DFT results

monoclinic CdK2Br2Cl2 (space group C2/m), ε_biax = -1.5% in the (001) plane
functional: MS0
volume per atom: 30.6 Å^3/atom

K3AgAu2Cl6 (space group C2/m)
functional: PBEsol
volume per atom: 37.3 Å^3/atom

Hf3NbTa4Ge4 (space group Amm2)
functional: r2SCAN
volume per atom: 18.0 Å^3/atom

hexagonal Ni5Co (space group P-6m2)
functional: LDA
volume per atom: 10.1 Å^3/atom

rhombohedral AlCdAsSe (space group R3m)
functional: mBEEF
volume per atom: 25.5 Å^3/atom

SiO2 (space group Ibam), -1.2% biaxial strain in the (010) plane
functional: non-SCC DFTB (tight binding)
volume per atom: 12.7 Å^3/atom
experiment: unstrained SiO2 (P3221): volume 12.56 Å³/atom (diffraction)

hexagonal Cu2Ni3Ba (space group P6/mmm)
functional: AM05
volume per atom: 14.8 Å^3/atom

CoCu2Al3 (space group C2/m)
functional: HSE06
volume per atom: 12.4 Å^3/atom

InSiTe2S (space group C2), at 2 GPa
functional: r2SCAN+D3(BJ)
volume per atom: 26.5 Å^3/atom

orthorhombic Nb3Ta (space group Cmcm)
functional: vdW-DF-cx
volume per atom: 17.7 Å^3/atom

YTiHfIr2 (space group I-4m2)
functional: r2SCAN+D3(BJ)-ATM
volume per atom: 20.3 Å^3/atom

In2SnI4 (space group C2/m), at 2 GPa
functional: PET-OMAD-S (machine-learned potential)
volume per atom: 33.3 Å^3/atom

rhombohedral ZrSc2CaO6 (space group R-3)
functional: PBEsol
volume per atom: 13.9 Å^3/atom

orthorhombic In5PAs2Sb2 (space group Imm2)
functional: PET-OMat-S (machine-learned potential)
volume per atom: 31.6 Å^3/atom

rhombohedral BaS2O6 (space group R3)
functional: PBEsol+D3(BJ)
volume per atom: 18.9 Å^3/atom

tetragonal ZnCuPtTi (space group I-4m2)
functional: MACE-MPA-0 (machine-learned potential)
volume per atom: 14.5 Å^3/atom